We ran r2SCAN on Sn₃Pb₂Si [No. 8] and found that its volume is 34.4 Å³ per atom.
We ran BLYP+U on cubic rhenium trioxide (remark: without LO-TO splitting) and found that its top optical phonon is 656 cm⁻¹.
We ran r2SCAN on In₂AuSb₃ [No. 44] and found that its theoretical band gap is 0.00 eV.
We ran PET-OMat-S (machine-learned potential) on NbVO₄ [No. 109] (-1.5% axial strain in the [001] direction) and found that its energy relative to the unstrained cell is 2.251 meV/atom and its uniaxial stress, positive in tension is -4.087 GPa.
We ran r2SCAN on TaTiSi₂ [No. 65] (-2% isotropic strain within the (001) plane) and found that its density of states within about 0.2 eV of the Fermi level is 0.463 states/eV per atom.
We ran r2SCAN on D0a Cu₃Al ((001)-plane biaxial strain: -3%, cell clamped out of plane) and found that its mean distance to the nearest neighbour is 2.486 Å, its shortest distance from Al to its first shell of neighbours is 2.490 Å and its longest distance from Al to its first shell of neighbours is 2.567 Å.
We ran r2SCAN on InGaAlP₃ [No. 8] (+0.8% isotropic strain within the (100) plane) (remark: doubtful) and found that its mean electron mass is 0.36 electron masses.
We ran r2SCAN on Hf₂Nb₂Mo₂C₅ [No. 8] (-0.8% isotropic strain within the (001) plane) and found that its density of states within about 0.4 eV of the Fermi level is 0.333 states/eV per atom, its energy relative to the unstrained cell is 2.484 meV/atom and its mean in-plane stress, positive in tension is -3.983 GPa.
We ran LDA on SnZrGe₂O₈ [No. 25] and found that its mean electron mass is 0.22 electron masses.
We ran mBJ on Zn2SSe [P3m1] (+2% biaxial strain in the (0001) plane) and found that its mean electron mass is 0.24 electron masses.
We ran PBE on HfZr₃O₈ [No. 25] (+1% isotropic strain within the (010) plane) and found that its volume is 11.6 Å³ per atom.
We ran PET-OMat-S (machine-learned potential) on Mg₆AuPd [No. 123] (remark: without LO-TO splitting) and found that its top optical phonon is 302 cm⁻¹.
We ran MACE-MPA-0 (machine-learned potential) on ZnSnO₂ [No. 99] (remark: doubtful: it includes the strain energy of another functional's geometry) and found that its energy of formation is -1.24 eV per atom.
We ran PBEsol on Ba2BiNbO6 [Pmm2] (remark: doubtful) and found that its hole mass (harmonic mean over directions) is 1.018 m_e.
We ran PBE+D3(BJ) on Ga₂PAs [No. 115] and found that its volume is 21.7 Å³ per atom.
When rock-salt ZrN [Fm-3m] is calculated with PBEsol, the volume is 11.8 Å³ per atom. Experimentally, it has a volume of 11.99 Å³/atom (diffraction).